DFT results

DFT (PBEsol) predicts that tetragonal MgHfZnCd intermetallic (space group I4/mmm) has a volume of 18.7 Å³/atom.
r2SCAN meta-GGA gives monoclinic barium tantalum selenide Ba3TaSe6 (space group C2/m) a volume of 32.2 Å³/atom.
DFT (PBEsol) gives tetragonal Pd8CuAgIn6 intermetallic (space group I4/mmm) a volume of 16.4 Å³/atom.
DFT (PBEsol) predicts that cubic zirconium phosphide ZrP12 (space group Fm-3m) has a volume of 18.7 Å³/atom.
rVV10 predicts that monoclinic C2H4Sb4 (space group Cc) has a volume of 20.1 Å³/atom.
HSE06 hybrid DFT gives orthorhombic Cu2In3Bi intermetallic (space group Fmm2) a volume of 21.2 Å³/atom.
r2SCAN meta-GGA predicts that hexagonal potassium tin arsenide KSnAs (space group P63mc) (+1% biaxial strain parallel to (10-10)) has a volume of 32.1 Å³/atom. When unstrained KSnAs (P63mc) is measured, the volume is 31.21 Å³/atom (diffraction).
HSE03 predicts that tetragonal scandium cobalt germanide Sc5Co4Ge (space group P4/mmm) (remark: doubtful) has a volume of 17.0 Å³/atom.
DFT (PBEsol) predicts that orthorhombic Ti2ZnGa3 intermetallic (space group Cmmm) has a volume of 14.9 Å³/atom.
HSE06+D3(BJ) predicts that 1T-PdSe2 (initial structure: C2/m) has a volume of 18.5 Å³/atom. Experiment gives PdSe2 (Pbca) a volume of 21.20 Å³/atom (diffraction).
r2SCAN meta-GGA predicts that D022 NbAl3 has a volume of 15.7 Å³/atom.
r2SCAN meta-GGA gives trigonal copper gold telluride Cu2AuTe6 (space group P-31m) a volume of 24.6 Å³/atom.
OFR2 predicts that trigonal cesium mercury aluminum fluoride CsHgAlF6 (space group P312) has a volume of 18.7 Å³/atom.
r2SCAN meta-GGA predicts that TlSe-type In0.5Ga0.5Se (space group I4/mcm) (+2.4% axial strain in the [110] direction) has a volume of 26.4 Å³/atom.
HSE06 hybrid DFT predicts that tetragonal sodium molybdenum indium fluoride NaMoIn2F6 (space group I4/mmm) has a volume of 16.4 Å³/atom.
DFT-LDA gives cubic LaNi4Ag intermetallic (space group F-43m) a volume of 13.9 Å³/atom.